Simulation summary

hexagonal niobium disilicide was studied in DFT (PBE), where its mean atomic volume equals 14.7 A^3/atom. In the lab, it shows a volume of 14.60 Å³/atom (diffraction).
CrAlMo<sub>4</sub>N<sub>6</sub> (#146) was studied in DFT (PBE), where its mean atomic volume equals 9.6 A^3/atom.
cobalt monoselenide (#194) was studied in DFT (PBEsol), where its mean atomic volume equals 13.9 A^3/atom. Experimentally, it has a volume of 15.12 Å³/atom (diffraction).
AlGa<sub>2</sub>ScO<sub>6</sub> (#146) was studied in DFT (PBE), where its mean atomic volume equals 10.2 A^3/atom.
Al4AsP3 (P-43m) was studied in DFT (PBEsol), where its mean atomic volume equals 21.1 A^3/atom.
Within MACE-MPA-0 (machine-learned potential), TiTaAl4 (Amm2) is found to have a mean atomic volume of 15.8 A^3/atom.
Within PBE+D3(BJ), CaMgCl<sub>4</sub> (#10) is found to have a mean atomic volume of 24.7 A^3/atom.
rock-salt scandium monocarbide was studied in PET-OMAD-S (machine-learned potential), where its mean atomic volume equals 12.4 A^3/atom.
ZnGe<sub>2</sub>O<sub>5</sub> (#63) was studied in SevenNet-l3i5 (machine-learned potential), where its mean atomic volume equals 11.2 A^3/atom.
Within PET-OMat-S (machine-learned potential), ZnMgCd<sub>2</sub>Se<sub>4</sub> (#6) is found to have a mean atomic volume of 27.5 A^3/atom.
Within DFT (PBE), NbTaNa<sub>2</sub>O<sub>6</sub> (#146) is found to have a mean atomic volume of 12.3 A^3/atom.
Within DFT (PBE), Ti<sub>2</sub>PBr (#187) is found to have a mean atomic volume of 17.0 A^3/atom.
monoclinic zirconium oxide was studied in PET-OMAD-S+D3(BJ) (machine-learned potential), where its mean atomic volume equals 11.3 A^3/atom. When it is measured, the volume is 11.72 Å³/atom (diffraction).
Within PET-MAD-S 1.6 (machine-learned potential), W<sub>3</sub>MoNb<sub>2</sub> (#156) is found to have a mean atomic volume of 16.6 A^3/atom.
Sc2InN3 (C2/m) was studied in PET-OMat-S (machine-learned potential), where its mean atomic volume equals 12.0 A^3/atom.
Within DFT (PBE), M'-type yttrium orthotantalate is found to have a mean atomic volume of 12.6 A^3/atom. As measured, it has a volume of 12.22 Å³/atom (diffraction).
SnSeTe (#156) was studied in PBE+D3(BJ), where its mean atomic volume equals 27.1 A^3/atom.
Sn3Ge3C2 (R3m) was studied in DFT (PBEsol), where its mean atomic volume equals 21.0 A^3/atom.
Within MACE-MPA-0 (machine-learned potential), Mg<sub>8</sub>Ca<sub>3</sub>Sr (#156) is found to have a mean atomic volume of 29.1 A^3/atom.
Within MACE-MPA-0 (machine-learned potential), ZrHf<sub>2</sub>S<sub>3</sub> (#155) is found to have a mean atomic volume of 17.3 A^3/atom.
Within r2SCAN meta-GGA, SnPb2SiGe4 (I-4) is found to have a mean atomic volume of 28.0 A^3/atom.
hcp platinum (#194) was studied in MEAM (force field), where its mean atomic volume equals 15.0 A^3/atom. When Pt (Fm-3m) is measured, the volume is 15.08 Å³/atom (diffraction).
Ag<sub>4</sub>SrAs<sub>2</sub> (#166) was studied in PET-MAD-S 1.6 (machine-learned potential), where its mean atomic volume equals 21.1 A^3/atom.
K2TiF6 (P-3m1) was studied in r2SCAN meta-GGA, where its mean atomic volume equals 14.4 A^3/atom. In experiments on it, the volume is 14.63 Å³/atom (diffraction).